First-principles data

## baddeleyite (ZrO₂), Zr-site Lu, 25% Lu-doped
B1WC results
theoretical largest Eg near the Fermi energy: 3.872 eV
theoretical E_LUMO − E_HOMO: 0.000 eV
cell spin magnetic moment: 1 Bohr magnetons
largest atomic spin magnetic moment: 0.321 Bohr magnetons
expt.: undoped ZrO2 (P21/c): band gap = 5.5 eV

## BiGa₃(101̄0) slab (space group P6₃/mmc), slab thickness = 5.7 Å
PET-OMAD-S (machine-learned potential) results
surface energy per unit area: 0.34 J/m^2

## Sc2Cu6Ge (space group C2/m)
DFT (r2SCAN) results
average distance from Cu to its 9 nearest neighbors: 2.575 Å

## GaBSb₂ (space group R3m), neutral Sb vacancy (next to 1 B and 3 Ga), 28-atom cell, μi = μi(pure element)
rev-vdW-DF2 results
remark: doubtful: it includes the strain energy of another functional's geometry
energy of formation: 0.13 eV

## Pd3Ag2Sn (space group P2/m), Zn substituting for Pd (next to 6 Ag, 4 Pd and 2 Sn), 1 in 12
DFT (r2SCAN) results
substitutional energy: 0.53 eV

## ordered Mg₀.₂Cd₀.₈S₀.₆Se₀.₄ (space group P1), neutral Cd vacancy (site 3 of 4), supercell size: 30 atoms
DFT (r2SCAN) results
cell spin magnetic moment: 2 Bohr magnetons
largest atomic spin magnetic moment: 0.420 Bohr magnetons

## Nb₂TaV₂C₅(110) slab (space group C2/m), slab thickness = 11.6 Å
PET-OMat-S (machine-learned potential) results
surface energy per unit area: 2.79 J/m^2

## B2 IrAl (space group Pm-3m)
DFT (LDA) results
N(E) within ~0.4 eV of EF: 0.368 states/eV per atom

## Cd₃ZnMg₂Se₄Te₂ (space group Cm)
DFT (r2SCAN) results
average distance from Zn to its 4 nearest neighbors: 2.600 Å
average distance from Cd to its 4 nearest neighbors: 2.728 Å

## MoNb₂Ge₆(001) slab (space group C222), slab thickness = 13.4 Å
OFR2 results
remark: doubtful: it includes the strain energy of another functional's geometry
surface energy per unit area: 1.71 J/m^2

## Pt₄Hf₃Si₄ (space group C2/m), Si-site Sb (next to 3 Hf and 6 Pt), 1 of 12 replaced
DFT (LDA) results
N(E) within ~0.4 eV of EF: 0.350 states/eV per atom

## Co₂Ru₃(101̄0) slab (space group P3̄m1), slab thickness = 6.8 Å
DFT (PBEsol) results
N(E) within ~0.2 eV of EF: 1.397 states/eV per atom
spin polarization P close to the Fermi level: -11.44 %
largest atomic spin magnetic moment: 1.673 Bohr magnetons

## In4Ga2PAs5 (space group Pmm2), Si substituting for As (site 3 of 5), 1 in 10
PET-MAD-S 1.6+D3(BJ) (machine-learned potential) results
substitutional energy: 1.59 eV

## Co2Ni8Zn (space group C2/m), (100) surface, 12.2 Å film
hybrid DFT (HSE06) results
theoretical electronic band gap: 0.00 eV

## Rh₃Mn₂Ge (space group P3̄m1)
DFT (PBEsol) results
formation energy from the elements: -0.33 eV atom⁻¹

## AgCo (space group P3̄m1)
MACE-MPA-0 (machine-learned potential) results
formation energy from the elements: 0.28 eV atom⁻¹